First-principles data

- MoRu in P-6m2, +1% uniaxial strain along [11-20]: GGA-PBEsol c 4.394 Å, ρ_calc 11.39 g/cm³, mean NN distance 2.709 Å, minimum first-shell coordination distance d_min of Mo 2.709 Å, longest center-to-vertex distance in the Mo coordination polyhedron 2.768 Å, average strain perpendicular to the loading direction -0.333 %
- HfTiW2Si4 in Pmm2: PET-OMat-S (machine-learned potential) formation energy per atom -0.2 eV per atom
- ZrCoBi in F-43m, +1.5% uniaxial strain along [110]: DFT-LDA energy relative to the unstrained structure 2.343 meV atom⁻¹, tension-positive uniaxial stress 2.579 GPa
- aluminum chloride oxide in No. 59, ε_[100] = +1%, uniaxial: PBE+D3(BJ) calculated VBM–CBM gap 5.7 eV
- AsBInN in No. 160: r²SCAN (remark: doubtful: it includes the strain energy of another functional's geometry) formation energy per atom -0.2 eV per atom
- alpha-quartz SiO2 in P3221, -1% biaxial strain in the (0001) plane: PBE+D4 (remark: doubtful: the differences between the cells may be largely numerical noise or rounding) m_h* (harmonic average over directions) 3.284 m₀
- AlAsBrCu in No. 24, +0.8% biaxial strain parallel to (001): GGA-PBE calculated VBM–CBM gap 1.1 eV
- ZrSeTe, sheet, on the lattice of MoSeTe: GGA-PBEsol (remark: doubtful) workfunction 5.1 eV
- Hf3Se8Sn in No. 164: PBE+D3(BJ) atomic volume 25 Å³ per atom
- rhombohedral potassium metaniobate: GGA-PBEsol atomic volume 13 Å³ per atom; vs measured: KNbO3 (P4mm): volume = 12.98 Å³/atom (diffraction)
- Ge5Si in No. 44, -3% [100] uniaxial strain, lateral dimensions fixed: GGA-PBEsol lowest q = 0 optical phonon frequency ν_opt (minus sign if imaginary) 71.95 cm-1
- HfNbO6Pb2 in No. 99, at 9 gigapascals: r²SCAN (remark: doubtful: it includes the strain energy of another functional's geometry) enthalpy difference with respect to the P4/mmm structure 9.92 meV atom⁻¹
- Hf2S3Se in No. 156, at 4 gigapascals: GW (G0W0 from PBE) calculated VBM–CBM gap 0.9 eV
- lead diphosphate in No. 14: DFT-LDA calculated VBM–CBM gap 3.7 eV
- diaspore (HAlO2) in Pnma: SevenNet-0 (machine-learned potential) atomic volume 8 Å³ per atom; vs measured: volume = 7.37 Å³/atom (diffraction)
- NbS5Ta in No. 38: GGA-PBE longest center-to-vertex distance in the S coordination polyhedron 2.565 Å
- Ge2PbSi in No. 156: MACE-MPA-0 (machine-learned potential) (remark: without LO-TO splitting) maximum zone-center phonon frequency (no LO-TO splitting) 334 cm-1
- BiMg2N4Nb in No. 119: PET-OMat-S (machine-learned potential) (remark: without LO-TO splitting) maximum zone-center phonon frequency (no LO-TO splitting) 460 cm-1
- GeSi5W3 in No. 44, +0.8% biaxial strain parallel to (001): GGA-PBE atomic volume 14 Å³ per atom
- AlInS3 in No. 148: GGA-PBEsol m_h* (harmonic average over directions) 0.688 m₀
- Ge4Se4Sn3Te3 in No. 160: SevenNet-0 (machine-learned potential) lowest q = 0 optical phonon frequency ν_opt (minus sign if imaginary) 18.43 cm-1
- Li2MoO4Zr in No. 187: GGA-PBE atomic volume 10 Å³ per atom
- TiW4 in C2/m: PET-MAD-S 1.6 (machine-learned potential) formation energy per atom -0.1 eV per atom
- Cd3Se5Zn2 in No. 160, +1% biaxial strain parallel to (11-20): r²SCAN atomic volume 27 Å³ per atom